crystal	symmetry	case	theory	remark	result	measured
CoAgZn2	P4/mmm	+0.5% biaxial strain in the (001) plane	r2SCAN meta-GGA	-	theoretical band gap 0.00 eV	-
GaAg	Pm-3m	-	DFT (PBEsol)	-	cell volume per atom 16.9 Å3/atom	volume 15.94 Å³/atom (diffraction)
VWO4	Cmmm	-	DFT (PBEsol)	not the ground state	D(E) averaged from about 0.2 eV below to about 0.2 eV above EF 0.549 states/eV per atom; spin polarization near the Fermi level 16.35 %	-
trigonal LiNbO3	-	uniaxial strain ε = -1% along [1-100]	r2SCAN meta-GGA	-	cell volume per atom 10.5 Å3/atom	unstrained LiNbO3 (R3c): volume 10.63 Å³/atom (293 K, diffraction)
TiSe2O6	P21/c	(100)-plane biaxial strain: +3%	DFT (PBE)	-	distance from titanium to the furthest atom in its first coordination sphere 1.975 Å; ε⊥ (normal to the (100) plane) -1.625 %	-
BaSr2Ru3O9	Cmmm	(100)-plane biaxial strain: -3%	DFT (PBE)	-	D(E) averaged from about 0.4 eV below to about 0.4 eV above EF 0.585 states/eV per atom; spin polarization near the Fermi level -2.46 %; total energy per atom referenced to zero strain 21.88 meV/atom; average in-plane stress (tensile positive) -9.290 GPa	-
NbWTi2O8	P2/m	(010)-plane biaxial strain: +2%	DFT (PBEsol)	-	a 4.847 Å; unit-cell parameter b 2.846 Å; length of lattice vector c 9.699 Å; ρ 6.215 g/cm³; average nearest-neighbor distance 1.988 Å; minimum distance from O to its nearest neighbors 1.953 Å	-
Ti4Ge3C	P-43m	-	PET-MAD-S 1.6 (machine-learned potential)	-	heat of formation 0.15 eV/atom	-